DFT results

LDA gives cubic CaCl2 (space group #225) a bulk modulus B0 of 50 GPa.

PBEsol predicts that rhombohedral AlBN2 (space group #160) (-3% biaxial strain in the (11-20) plane) has a bulk modulus B0 of 289 GPa.

LDA predicts that cubic ordered PbTe0.25Se0.75 (space group #221) has a bulk modulus B0 of 58 GPa.

PET-MAD-S 1.6 (machine-learned potential) predicts that tetragonal RuTaGe (space group #129) has a bulk modulus B0 of 179 GPa.

PBEsol gives cubic Al (space group #225) (at 10 GPa) a bulk modulus B0 of 125 GPa. Experimentally, Al (Fm-3m) at ambient pressure has a bulk modulus of 75 GPa (adiabatic).

PBEsol gives trigonal TiNb2C3 (space group #164) a bulk modulus B0 of 302 GPa.

PBE gives rock-salt ZnO a bulk modulus B0 of 167 GPa. When it is measured, the bulk modulus is 202.5 GPa (powder, 300 K, high-pressure X-ray diffraction).

LDA predicts that AgMgPdSn (space group F-43m) has a bulk modulus B0 of 113 GPa.

PET-OMAD-S (machine-learned potential) predicts that AlB2-type LuB2 has a bulk modulus B0 of 178 GPa.

PBEsol gives cubic Cu3Pt (space group #221) a bulk modulus B0 of 202 GPa.

PET-OMAD-S (machine-learned potential) predicts that cubic PbSn3Se4 (space group #221) has a bulk modulus B0 of 49 GPa.

r²SCAN predicts that Mo2AsP (space group P-6m2) has a bulk modulus B0 of 212 GPa.